DFT results

At the DFT-PBE level, FeZn5O6 (space group Cm) shows a calculated bandgap energy of 0.00 eV.
At the Stillinger-Weber (force field) level, Cd4Hg2S3Se3 (space group P3m1) shows an atomic volume of 26.3 Å³/atom.
According to WC, CSi2 (space group P3m1) has a DOS within ~0.4 eV of EF of 0.203 states/eV per atom.
According to PET-MAD-S 1.6 (machine-learned potential), RbAgI2 (space group P-3m1) (at 3 gigapascals) (remark: without LO-TO splitting) has an ω_max(Γ) of 127 cm^-1.
At the DFT-PBE level, tetragonal Sr2MgWO6 (-1% biaxial strain parallel to (001)) shows a strain perpendicular to the (001) plane of 0.814 %.
According to DFT-PBEsol, CoPtAgAl (space group F-43m) has an E_form of -0.18 eV atom⁻¹.
At the PBE+U level, Rb3Fe2F7 (space group I4/mmm) shows a highest spin magnetic moment among all atomic sites of 3.770 Bohr magnetons.
At the DFT-PBEsol level, C2Ge3Si7 (space group Cm) shows a DOS within ~0.4 eV of EF of 0.150 states/eV per atom.
At the PET-MAD-S 1.6 (machine-learned potential) level, Pb2ZrSnO6 (space group P4mm) (-1% biaxial strain parallel to (110)) shows a strain energy of 2.412 meV atom⁻¹ and an average in-plane stress (σxx + σyy)/2 (tensile > 0) of -2.785 GPa.
At the DFT-r2SCAN level, In8P3As5 (space group Pm) (Pm atomic arrangement with 54% mixed pairs) shows an E_form of -0.38 eV atom⁻¹.
At the PET-OMat-S (machine-learned potential) level, RhCu (space group R-3m) shows an atomic volume of 13.2 Å³/atom.
At the rev-vdW-DF2 level, GeO (space group Cmc2_1) (at 2 gigapascals) shows a calculated bandgap energy of 1.66 eV.
At the DFT (LDA) level, Pb3HfTi2O9 (space group Cmmm) (at 8 gigapascals) shows a calculated bandgap energy of 1.89 eV.
According to DFT-PBE, BaSrZr2O6 (space group P4/mmm) (-0.8% biaxial strain parallel to (110)) has a cell length a of 4.200 angstrom, a c lattice constant of 8.343 angstrom, a density ρ of 5.680 g/cm^3, a ⟨dNN⟩ of 2.256 angstrom, a shortest center-to-vertex distance in the Ba coordination polyhedron of 2.950 angstrom and a maximum first-shell Ba–neighbour separation r_max of 3.001 angstrom.
At the DFT-PBE level, IrCo3 (space group Cmc2_1) (+0.8% biaxial strain parallel to (001)) shows an atomic volume of 12.1 Å³/atom.
At the DFT-r2SCAN level, CuBi2O6 (space group P4_2/mnm) shows an atomic volume of 12.7 Å³/atom.
According to PET-OMAD-S (machine-learned potential), cubic SrTiO3 (space group Pm-3m) (at 10 gigapascals) has an atomic volume of 11.2 Å³/atom. Experimentally, SrTiO3 (Pm-3m) at ambient pressure has a volume of 11.91 Å³/atom (diffraction).
At the SevenNet-0 (machine-learned potential) level, Mg2ZrSiO6 (space group R3) shows a polycrystalline shear modulus in the Voigt-Reuss-Hill approximation of 79.44 GPa, a VRH-averaged elastic modulus E of 201.1 GPa, an elastic constant C11 of 308.9 GPa, an elastic constant C12 of 133.2 GPa, an elastic constant C13 of 66.93 GPa and an elastic constant C33 of 193.1 GPa.
According to HSE06@PBE, CsAg3O2 (space group P-3m1) (+1.6% biaxial strain in (0001), no Poisson relaxation) has a calculated min. direct gap of 2.647 eV.
According to CHGNet 0.3.0 (machine-learned potential), rhombohedral BiFeO3 has an atomic volume of 12.8 Å³/atom. Experiment gives BiFeO3 (R3c) a volume of 12.40 Å³/atom (10 K, diffraction).
According to DFT-PBEsol, CsRb3Se6 (space group Cm) has a hole effective mass mh* harmonically averaged over directions of 1.478 mₑ.
At the DFT-PBEsol level, Cu2InGaO4 (space group P-3m1) ([1-100], [0001] shear strain component = +3.38%) shows a ⟨dNN⟩ of 1.899 angstrom, a shortest center-to-vertex distance in the Ga coordination polyhedron of 2.045 angstrom and a maximum first-shell Ga–neighbour separation r_max of 2.051 angstrom.
At the PBE+U level, CaMg2Fe2O5 (space group Cm) shows a highest spin magnetic moment among all atomic sites of 3.710 Bohr magnetons.
According to DFT-PBEsol, ZrW3Si4 (space group Pmm2) (uniaxial strain ∥ [010]: +1%) has an atomic volume of 15.3 Å³/atom.